Computed values

tetragonal ordered LaIn₀.₅Ga₀.₅ (#123)
functional: DFT (r2SCAN)
volume: 28.9 Å^3/atom

orthorhombic Ni-Rh-Pt compound NiRhPt₂ (#65)
functional: DFT (r2SCAN)
volume: 14.0 Å^3/atom

rhombohedral Ba-Ni-Rh compound BaNiRh₂ (#160)
functional: DFT (r2SCAN)
volume: 22.3 Å^3/atom

orthorhombic yttrium gallium oxide Y₃GaO (#63)
functional: DFT (r2SCAN)
volume: 21.1 Å^3/atom

tetragonal Hf-Zr-Mo compound Hf₂ZrMo (#123)
functional: DFT (r2SCAN)
volume: 20.6 Å^3/atom

rhombohedral sodium erbium yttrium selenide Na₄ErY₃Se₈ (#166)
functional: r²SCAN+rVV10
volume: 25.0 Å^3/atom

monoclinic KCm₂F₈ (#12)
functional: DFT (r2SCAN)
volume: 14.9 Å^3/atom

tetragonal calcium nickel silicide CaNi₉Si₂ (#141)
functional: DFT (r2SCAN)
volume: 12.0 Å^3/atom

hexagonal Ca-Cu-Al compound CaCu₃Al₂ (#191)
functional: DFT (r2SCAN)
volume: 16.1 Å^3/atom

VRh3 (Pm-3m)
functional: DFT (r2SCAN)
volume: 13.4 Å^3/atom
lab value: volume 13.55 Å³/atom (diffraction)

tetragonal Sr-Pd-Ga compound SrPd₉Ga₂ (#141)
functional: DFT (r2SCAN)
volume: 16.7 Å^3/atom

Ir6Zn5Ge (Cmmm)
functional: DFT (r2SCAN)
volume: 13.6 Å^3/atom

monoclinic PbTcO₄F (#12)
functional: r²SCAN+rVV10
volume: 19.1 Å^3/atom

Ni6GaAs (P4/mmm)
functional: DFT (r2SCAN)
volume: 11.1 Å^3/atom

La5Ni2As (I4/mcm)
functional: DFT (r2SCAN)
volume: 26.5 Å^3/atom

orthorhombic strontium vanadium oxide SrV₃O₉ (#20)
functional: DFT (r2SCAN)
volume: 17.0 Å^3/atom

C12H11N3O5 (P21)
functional: r²SCAN+rVV10
volume: 9.3 Å^3/atom

Mg2AgZn2 (C2/c)
functional: DFT (r2SCAN)
volume: 17.5 Å^3/atom

monoclinic ordered CsIn₀.₅Al₀.₅Se₂ (#5)
functional: r²SCAN+rVV10
volume: 34.9 Å^3/atom

hexagonal Pr-Au-In compound PrAuIn (#189)
functional: DFT (r2SCAN)
volume: 24.7 Å^3/atom
lab value: volume 23.93 Å³/atom (diffraction)

orthorhombic Y-Co-Rh compound YCoRh (#74)
functional: DFT (r2SCAN)
volume: 16.8 Å^3/atom

trigonal K₃HBr₂ (#164)
functional: r²SCAN+rVV10
volume: 31.0 Å^3/atom

CsScPo2 (P63/mmc)
functional: r²SCAN+rVV10
volume: 37.9 Å^3/atom

triclinic Cu₂Mn₃Cr(PO₄)₆ (#1)
functional: r²SCAN+U
volume: 11.6 Å^3/atom

orthorhombic iron zirconium nitride FeZr₆N₄ (#63)
functional: DFT (r2SCAN)
volume: 14.0 Å^3/atom

monoclinic lanthanum scandium chromium sulfide La₂ScCrS₆ (#14)
functional: DFT (r2SCAN)
volume: 21.6 Å^3/atom

monoclinic lanthanum scandium sulfide La₄ScS₇ (#8)
functional: r²SCAN+rVV10
volume: 24.9 Å^3/atom

BePH (C2/m)
functional: r²SCAN+rVV10
volume: 12.7 Å^3/atom

B2 ScIr (Pm-3m)
functional: DFT (r2SCAN)
volume: 16.6 Å^3/atom
lab value: volume 16.48 Å³/atom (diffraction)

monoclinic Ca-Ag-Au compound CaAgAu (#12)
functional: DFT (r2SCAN)
volume: 22.6 Å^3/atom

monoclinic Hf-Zr-Au compound Hf₂ZrAu₆ (#12)
functional: DFT (r2SCAN)
volume: 18.7 Å^3/atom

monoclinic AgP₃S₆ (#13)
functional: r²SCAN+rVV10
volume: 21.6 Å^3/atom